Computed values

We ran GGA-PBEsol on SnReS₂Te₂ [Imm2] and found that its atomic volume is 27.3 Å^3/atom.
We ran GGA-PBE on TaVSe5 [I4mm] and found that its atomic volume is 37.7 Å^3/atom.
We ran Stillinger-Weber (force field) on Cd₄TeSSe₂ [P3m1] (ε_biax = -1.5% in the (0001) plane) and found that its atomic volume is 27.8 Å^3/atom.
We ran GGA-PBEsol on Bi₄AsO₄I [C2/m] (+2.25% [100] uniaxial strain) and found that its atomic volume is 19.8 Å^3/atom.
When Ir₆ZrMgSi₄ [P6/mmm] is calculated with GGA-PBE, the atomic volume is 16.0 Å^3/atom.
We ran GGA-PBE on NiHo₃Ge₂ [Pnma] and found that its atomic volume is 22.0 Å^3/atom.
When GeSi4 [R-3m] (-0.75% uniaxial strain along [1-100]) is calculated with optB88-vdW, the atomic volume is 20.9 Å^3/atom.
We ran MACE-MPA-0 (machine-learned potential) on Y2Sc2InGa2N7 [Imm2] (+2% biaxial strain in the (010) plane) and found that its atomic volume is 12.5 Å^3/atom.
We ran optB88-vdW on cuprous oxide [Pn3̄m] (ε_biax = +1.2% in the (111) plane) and found that its atomic volume is 13.3 Å^3/atom. In experiments on unstrained Cu2O (Pn-3m), the volume is 12.96 Å³/atom (diffraction).
We ran MACE-MPA-0 (machine-learned potential) on ZnHg3SeTe3 [P4/mmm] and found that its atomic volume is 27.2 Å^3/atom.
When Al₂NiRu [P4/mmm] is calculated with PW91, the atomic volume is 12.9 Å^3/atom.
We ran GGA-PBEsol on Zr₃HfO₈ [P4̄2m] (ε_biax = -2% in the (110) plane) and found that its atomic volume is 10.8 Å^3/atom.